DFT results

With TASK, we obtain for S_{Cl} in Ag2ClBr (I-42d, #122) (1 in every 8 substituted) a theoretical widest gap near the Fermi level of 2.285 eV and a theoretical gap between filled and empty levels of 0.000 eV. Calculations on a (100) slab of RbMgBi (P4/nmm, #129) (12.4 Å slab) with hybrid DFT (HSE06) yield a mean distance to the nearest neighbour of 3.187 Å, a distance between the film's outermost nuclei of 10.29 Å and a shortest distance between two atoms of 2.842 Å. With DFT (PBEsol), we obtain for CaRu2As2 (I4/mmm) a formation energy of -0.64 eV/atom. With DFT (r2SCAN), we obtain for rubidium bromide (R3m, #160) a bulk modulus of 14 GPa. Experimentally, RbBr (Fm-3m) has a bulk modulus of 13.8 GPa. With DFT (r2SCAN), we obtain for Ti_{Hf} in Hf4ZrN4 (I4/m, #87) (1 in every 16 substituted) a density of states within about 0.4 eV of the Fermi level of 0.375 states/eV per atom. Calculations on In8Al8S15I (Cm, #8) with DFT (LDA) yield a density of states within about 0.4 eV of the Fermi level of 0.056 states/eV per atom. With LDA (VWN), we obtain for a (001)-oriented film of YMnGe (slab thickness of about 14 Å, indexed in the ordered cell, Y atoms nearest the surface replaced with La) a magnetic moment of 0.66 μB/atom. Calculations on HfCrFeAl (F-43m, #216) with DFT (PBEsol) yield a lowest optical phonon at the zone centre (negative if imaginary) of 213.9 cm⁻¹. Calculations on Sn substituting for In (site 1 of 2) in In2Al4N3P3 (P1) (1 in 4) with DFT (LDA) yield a density of states within about 0.4 eV of the Fermi level of 0.146 states/eV per atom. With DFT (r2SCAN), we obtain for Si_{Al} (site 1 of 4) in SrLa3Al8 (P3m1, #156) (1 in every 24 substituted) a substitution energy of 0.03 eV. Calculations on ZrRhCuZn (F222, #22) with SG4 yield a density of states within about 0.4 eV of the Fermi level of 0.621 states/eV per atom. Calculations on a (111) slab of manganese (Pm-3n, #223) (4.1 Å slab) with DFT (PBEsol) (remark: doubtful) yield a work function of 3.71 eV. Experiment gives Mn (I-43m) a work function of 3.76 eV (photoelectric).